crystal	symmetry	functional	remark	result	measured
scheelite-type BaWO4	I41/a	r2SCAN, corrected for spin-orbit coupling	-	calculated band gap 5.20 eV	-
cassiterite (tin(IV) oxide)	-	HSEsol	-	formation energy -1.78 eV per atom	formation enthalpy -577.6 kJ/mol (tetragonal, 298.15 K)
perovskite KZnF3	Pm-3m	PBE	-	bulk modulus 70 GPa	bulk modulus 80 GPa (adiabatic)
orthorhombic elemental iodine	Cmce, No. 64	B3LYP	it relaxed far from the starting structure	volume 95.6 Å³ per atom	volume 41.15 Å³/atom (100 K, diffraction)
orthorhombic potassium tetrathioantimonate	-	HSE06	-	formation energy -0.99 eV per atom	-
cubic silicon hexaboride	-	optB86b-vdW	-	formation energy 0.45 eV per atom	SiB6 (phase not stated): formation enthalpy -117 kJ/mol
L12 PdCu3	Pm-3m	vdW-DF2	-	formation energy -0.10 eV per atom	-
half-Heusler ZrCoSb	F-43m	HSE06+D3	-	calculated band gap 1.68 eV	-